AM05 gives the neutral point defect V$_\text{Se}$ (next to 2 Pd and 1 Sn) in Pd$_{2}$SnTe$_{3}$Se$_{3}$ (space group Cm, No. 8) (27-atom cell, from the pure elements) (remark: doubtful: it includes the strain energy of another functional's geometry) a defect formation enthalpy ΔH$_{f}$ of 1.03 eV.
r2SCAN+rVV10+SOC predicts that Ti substituting for Zr (site 1 of 2) in ZrCo3B2 (space group R-3m) (1 in 6) has a substitution energy of 0.20 eV.
HSE gives the point defect Fe$_\text{Pd}$ in PbPdF$_{4}$ (space group I4/mcm, No. 140) (1 in 4) a calculated energy gap between occupied and unoccupied states of 1.935 eV, a total magnetization of the cell of 4 μB and a largest local magnetic moment (spin contribution) of 3.581 μB.
MVS predicts that YRhGe (space group Pnma, No. 62) has a D(E) averaged from about 0.4 eV below to about 0.4 eV above E$_{F}$ of 0.508 states/eV per atom.
r²SCAN predicts that Ga substituting for Al in Nb5Al (space group C2/m) (1 in 4) has a lattice parameter a of 4.487 Å, a b lattice parameter of 13.67 Å, a unit-cell parameter c of 3.444 Å, a mean distance between the dopant and its 14 nearest neighbours of 3.016 Å and a lattice volume change on a per-atom basis of -0.223 %.
r²SCAN predicts that Bi substituting for Sn in SrMgAlSn2 (space group I-4m2) (1 in 10) has a substitution energy of -0.10 eV.
HSE predicts that the neutral point defect V$_\text{Co}$ in BaCoS$_{2}$O$_{8}$ (space group R$\bar{3}$, No. 148) (48-atom cell, from the pure elements) (remark: doubtful: it includes the strain energy of another functional's geometry) has a defect formation enthalpy ΔH$_{f}$ of 7.65 eV.
HSE gives the (100) surface of MgAg2GeS4 (space group I-4) (8.5 Å film) a calculated direct band gap of 2.589 eV.
HSE06+D3(BJ) predicts that the point defect Br$_\text{Se}$ (6-fold site) in Sb$_{2}$Se$_{2}$Te (space group R3m, No. 160) (1 in 14) has a calculated widest band gap in the vicinity of the Fermi level of 0.600 eV and a calculated energy gap between occupied and unoccupied states of 0.000 eV.
r²SCAN predicts that the point defect Mn$_\text{Sn}$ in Sn$_{2}$TiO$_{4}$ (space group P4$_{2}$/mbc, No. 135) (1 in 8) has a calculated widest band gap in the vicinity of the Fermi level of 1.172 eV and a calculated energy gap between occupied and unoccupied states of 1.172 eV. When Sn2TiO4 (P42/mbc) is measured, the optical gap is 1.5 eV (roughly, the onset of the photovoltage, at an unstated temperature, by surface photovoltage spectroscopy, on a powder).
r²SCAN gives a (101) slab of CaCoSb$_{2}$ (about 8 Å thick (on the ordered crystal's own axes), with Sn for the outermost Sb) a D(E) averaged from about 0.2 eV below to about 0.2 eV above E$_{F}$ of 0.488 states/eV per atom.
HSE predicts that the point defect Sb$_\text{Ni}$ (site 2 of 2) in nickel tungstate (space group C2/m, No. 12) (1 in 4) has a calculated widest band gap in the vicinity of the Fermi level of 2.293 eV, a calculated energy gap between occupied and unoccupied states of 0.000 eV, a total magnetization of the cell of 5 μB and a largest local magnetic moment (spin contribution) of 1.742 μB. As measured, undoped NiWO4 (wolframite, P2/c) has a band gap of 2.97 eV.
MACE-MPA-0+D3(BJ) (machine-learned potential) predicts that Cd$_{2}$Hg$_{4}$Se$_{3}$S$_{3}$ (space group P1, No. 1) has a transverse elastic wave velocity in the polycrystal of 1.293 km/s and a Debye temperature derived from elastic moduli of 144.1 K.
GGA-PBEsol gives Li3SmBi2 (space group P-3m1) a net spin moment of 0.91 Bohr magnetons per atom.
HSEsol gives Cl substituting for Se (site 2 of 2) in a sheet of Mo4S5Se2Te (1 in 8) (remark: doubtful) an electron affinity χ of 3.69 eV.
HSE predicts that a neutral Sc-on-La antisite in LaScO3 (space group P21/m) (30-atom cell) has a calculated widest band gap in the vicinity of the Fermi level of 5.233 eV and a calculated energy gap between occupied and unoccupied states of 5.233 eV. Experiment gives undoped LaScO3 (Pnma) a band gap of 6.0 eV (onset of optical conductivity).